{"formula": "Nb3 S4 Se2", "sg": "P1, #1", "case": "atomically thin sheet, 2 layers", "xc": "PBE+D3(BJ)", "average DOS within approximately ±0.2 eV of the Fermi level [states/eV per atom]": 0.851}
{"formula": "MgCd2Zn3O6", "sg": "P3m1", "case": "neutral Cd vacancy (site 2 of 2), 36-atom cell, from the pure elements", "xc": "SevenNet-0 (machine-learned potential)", "E_f [eV]": 4.33}
{"formula": "ordered Bi2Se2.5S0.5", "sg": "Pm, #6", "xc": "PET-OMat-S+D3(BJ) (machine-learned potential)", "ΔEf [eV per atom]": -0.40}
{"formula": "Si3C2Ge", "sg": "C2", "case": "(100) surface, 5.1 Å film", "xc": "PW91", "remark": "doubtful", "vacuum work function [eV]": 5.02}
{"formula": "Co1 Ge1 Ni1 Si1", "sg": "Pmn21, #31", "xc": "PET-OMat-S (machine-learned potential)", "G_VRH [GPa]": 66.52, "Young's modulus (Voigt–Reuss–Hill average) [GPa]": 175.4, "Poisson's ratio (Hill)": 0.319}
{"formula": "Mo3WSe2Te6", "sg": "Pmm2", "xc": "GGA-PBE", "remark": "doubtful: it includes the strain energy of another functional's geometry", "energy of mixing ΔE_mix (reference states: Mo2SeTe3 and W2SeTe3, both in space group Pmm2) [meV per atom]": 3.535}
{"formula": "Ge4 Mo2 Nb1 Si4 W1", "sg": "P1, #1", "xc": "GGA-PBE", "volumetric mass density [g/cm³]": 8.164, "average distance from each atom to its closest neighbor [angstrom]": 2.657, "a-axis lattice constant [angstrom]": 4.699, "b-axis lattice constant [angstrom]": 6.575, "length of lattice vector c [angstrom]": 6.627, "average nearest-neighbor distance around W (CN = 10) [angstrom]": 2.701}
{"formula": "Al5 As3 Ga1 P1 Sb2", "sg": "Pm, #6", "xc": "vdW-DF-C09", "electron effective mass m* [m_e]": 0.11}
{"formula": "Hf1 O2", "sg": "P42/nmc, #137", "case": "(100)-oriented surface, 5.4 Å film", "xc": "RPBE", "ionization energy [eV]": 4.57}
{"formula": "Hf3 S1 Se2 Te3", "sg": "P3m1, #156", "case": "Se_S× defect, 36-atom cell, from the pure elements", "xc": "rev-vdW-DF2", "E_f [eV]": 0.54}
{"formula": "ordered In0.5Ga0.5AlO3", "sg": "R3, #146", "case": "Ga_Al× defect (site 2 of 2), 40-atom cell, from the pure elements", "xc": "MACE-MPA-0 (machine-learned potential)", "E_f [eV]": 2.84}
{"formula": "Cu3 Ni1", "sg": "C2/m, #12", "xc": "EAM (force field)", "atomic volume [Å³/atom]": 11.6}
{"formula": "ordered Al0.75In0.25As0.25Sb0.75", "sg": "R3m, #160", "xc": "PET-OMAD-S+D3(BJ) (machine-learned potential)", "ΔEf [eV per atom]": -0.07}
{"formula": "C54-TiSi2", "case": "(100)-oriented surface, 3.6 Å film", "measured": "TiSi2 (Fddd): work function = 4.1 eV", "xc": "optB88-vdW", "vacuum work function [eV]": 4.10}
{"formula": "Al1 Co2 Ni1", "sg": "I4/mmm, #139", "xc": "GGA-PBEsol", "a-axis lattice constant [angstrom]": 3.518, "length of lattice vector c [angstrom]": 7.070, "volumetric mass density [g/cm³]": 7.725, "average distance from each atom to its closest neighbor [angstrom]": 2.488, "shortest nearest-neighbor distance [angstrom]": 2.488}
{"formula": "zinc-blende GeC", "sg": "F-43m", "xc": "r²SCAN", "G_VRH [GPa]": 162.0, "Young's modulus (Voigt–Reuss–Hill average) [GPa]": 378.3, "mixing energy relative to Ge and C in the Fd-3m structure [meV per atom]": 312.1, "Poisson's ratio (Hill)": 0.167, "longitudinal wave velocity of the polycrystalline aggregate [km s⁻¹]": 8.292, "transverse sound velocity vt of the polycrystalline aggregate [km s⁻¹]": 5.241}
{"formula": "Mn", "sg": "Fm-3m, #225", "xc": "GGA-PBE", "average DOS within approximately ±0.4 eV of the Fermi level [states/eV per atom]": 1.506}
{"formula": "tetragonal MoSi2", "case": "(001)-oriented surface, 3.9 Å film", "xc": "LDA (VWN)", "remark": "doubtful: it includes the strain energy of another functional's geometry", "surface energy γ [J/m2]": 2.60}
{"formula": "Ca1 Mn2 O4", "sg": "C2/c, #15", "case": "V_Mn× defect (site 1 of 2), 28-atom cell", "xc": "GGA-PBE", "theoretical largest spacing between adjacent energy levels near the Fermi level [eV]": 0.632, "theoretical energy gap between occupied and unoccupied states [eV]": 0.000}
{"formula": "Co1 Ni1", "sg": "P-6m2, #187", "case": "Ir_Co defect, 1 in 18", "xc": "r²SCAN", "remark": "doubtful: it includes the strain energy of another functional's geometry", "substitution energy E_sub [eV]": 0.01}
{"formula": "Ga2AlAs2Sb", "sg": "Cm", "case": "(010) surface, 6.3 Å film", "xc": "LDA", "remark": "doubtful: it includes the strain energy of another functional's geometry", "surface energy γ [J/m2]": 0.80}
{"formula": "Al1 F5 K2", "sg": "P4/mmm, #123", "case": "V_K× defect, 32-atom cell", "xc": "GGA-PBEsol", "net spin magnetic moment per cell [μ_B]": 1, "largest atomic spin magnetic moment [μ_B]": 0.048}
{"formula": "rock-salt NaF", "sg": "Fm-3m", "case": "(001) surface, 4.7 Å film", "measured": "bulk NaF (Fm-3m): band gap = 11.5 eV", "xc": "rSCAN", "theoretical minimum vertical band gap [eV]": 6.394}
{"formula": "Al5 Zn2", "sg": "C2/m, #12", "case": "(100)-oriented surface, 9.4 Å film", "xc": "rSCAN", "vacuum work function [eV]": 4.11}